* Co3Ru4 (space group R-3m, #166): DFT (r2SCAN) bulk modulus 221 GPa
* SrCu4Ag (space group Cmmm): DFT (r2SCAN) energy of formation -0.07 eV per atom
* La2FeGaO6 (space group P21/c): hybrid DFT (HSE06) calculated band gap 3.44 eV
* Y5Pt2Bi (space group I4/mcm, #140): DFT (r2SCAN) density 8.25 g/cm³, energy above competing phases 8 meV/atom, cohesive energy 5.31 eV/atom, states at Fermi level 0.80 per eV per atom
* TiW2Re (space group Immm, #71), (010) face: DFT (r2SCAN) surface energy 3.30 J/m²
* C2ONSF (space group Pca21): r2SCAN+rVV10 energy of formation -0.51 eV per atom
* CaSb2O6 (space group P42/mnm, #136): r2SCAN+rVV10 volume 12.3 Å³ per atom [experiment: CaSb2O6 (P-31m): volume 13.27 Å³/atom (294 K, diffraction)]
* Ba2ZrO3 (space group Immm, #71), (101) face: r2SCAN+rVV10 surface energy 0.86 J/m²
* ZnSiAsP (space group Cc, #9): hybrid DFT (HSE06) calculated least direct gap 1.81 eV
* Sc3RhZn2 (space group Cmmm, #65): DFT (r2SCAN) bulk modulus 99 GPa
* Zn2BeO3 (space group Cmc21, #36): hybrid DFT (HSE06) bulk modulus in HSE06 168 GPa, shear modulus in HSE06 73 GPa, Young's modulus in HSE06 190 GPa
* In4Se5S (space group C2/m, #12): r2SCAN+rVV10 density 5.86 g/cm³, energy above competing phases 65 meV/atom, cohesive energy 3.34 eV/atom
* chalcopyrite ZnSnAs2: r2SCAN+rVV10 elongation of the equilibrium shape 1.07, flatness of the equilibrium shape 1, share of the equilibrium shape on its main form of face 32 %, mean surface energy of the equilibrium shape 0.84 J/m², formation energy of a 5 nm particle -0.087 eV per atom, sphericity of the equilibrium shape 0.97
* Y3SiN2 (space group P63/mmc, #194): DFT (r2SCAN) bulk modulus 127 GPa
* Sc17Ir6VO36 (space group P1): DFT (r2SCAN) calculated band gap 1.32 eV
* Ti8Sn (space group I4/mmm, #139): r2SCAN+rVV10 energy of formation -0.12 eV per atom